Computed values

With PBE, we obtain for a (11-20)-oriented In4GaP3Sb2 surface (space group #160) (8.5 Å film) an electron affinity of 3.72 eV.

With r2SCAN, we obtain for Pt (space group Fm-3m) a volume of 15.3 Å³/atom. Experimentally, it has a volume of 15.08 Å³/atom (diffraction).

With SevenNet-l3i5 (machine-learned potential), we obtain for MgTe (space group F-43m) a volume of 34.6 Å³/atom. Measurements on MgTe (P63mc) find a volume of 33.00 Å³/atom (diffraction).

Calculations on manganese iron telluride (MnFeTe2) (space group #164) with PET-OMat-S (machine-learned potential) yield a volume of 19.4 Å³/atom.

With MACE-MPA-0 (machine-learned potential), we obtain for the (10-10) surface of VN (space group P63/mmc) (7.1 Å film) a surface energy of 1.21 J/m2.

Calculations on intermetallic MnFe6 (space group #12) with PBE (remark: doubtful) yield a net magnetic moment of 0.96 μB/atom.

Calculations on Sb replacing Si in beta-MoSi2 (space group #180) (1 in 18) with r2SCAN yield a lattice constant a of 4.631 Å, a lattice constant c of 6.642 Å, a mean distance from the doped site to its 10 nearest neighbours of 2.722 Å and a change in volume per atom of 3.008 %.

Calculations on indium gallium selenide (InGaSe2) (space group #186) with PBE+D3(BJ) yield a bulk modulus of 29 GPa.

Calculations on scandium indium nitride (Sc5InN6) (space group #65) with r2SCAN yield a lattice constant a of 4.538 Å, a lattice constant b of 13.62 Å and a lattice constant c of 4.537 Å.

With r2SCAN, we obtain for the (110) surface of Sr2HfSiO6 (space group Fm-3m) (8.2 Å film) a surface energy of 2.60 J/m2.

With EAM (force field), we obtain for a (0 1 0)-oriented intermetallic Co2AgCu surface (space group #8) (6.5 Å film) a surface energy of 1.62 J/m2.

With HSE06, we obtain for the (10-10) surface of wurtzite GaSb (space group P63mc) (3.7 Å film) an ionization energy of 5.38 eV. Experiment gives GaSb (F-43m) an ionisation energy of 4.76 eV.

With revTPSS, we obtain for N replacing O (4-fold site) in monoclinic YNbO4 (12.5% N) a net spin moment of the cell of 1 μB and a largest spin moment on one atom of 0.490 μB.

With AM05, we obtain for hafnium titanium oxide (HfTiO4) (space group #125) a theoretical band gap of 3.03 eV. Experimentally, HfTiO4 (orthorhombic, Pbcn) has an optical gap of 3.42 eV (nanostructure, nanocrystalline sputtered film, allowed indirect transition, optical transmission).

With PBE, we obtain for a neutral Cu-on-Zn antisite in Cu2ZnO4 (space group Fddd) (28-atom cell, from the pure elements) a formation energy of 1.97 eV.

Calculations on Ta3Nb2C5 (space group C2/m) with PBEsol yield a density of states within about 0.4 eV of the Fermi level of 0.330 states/eV per atom.